Simulation summary

HSE06@PBE gives monoclinic Ge2SSe (space group P21/m, No. 11) a calculated minimum vertical band gap of 1.692 eV. In experiments on Ge2SSe (alloy, Pnma), the smallest direct gap is 1.38 eV (polarised absorption and photoreflectance). r²SCAN predicts that a 2D slab of monoclinic HfZrS4 (space group P2/m, No. 10) (2 layers) has a calculated minimum vertical band gap of 1.370 eV. PBE+U predicts that the (111) face of cuprite (cuprous oxide) (4.9 Å film) has a calculated minimum vertical band gap of 1.000 eV. When bulk Cu2O (Pn-3m) is measured, the band gap is 2.17 eV (0 K). PBE+D3(BJ) predicts that the (110) surface of 3C-SiC (space group F-43m) (6.1 Å film, hydrogen-capped) has a calculated minimum vertical band gap of 2.441 eV. As measured, bulk SiC (3C, F-43m) has a smallest direct gap of 6.0 eV (298 K).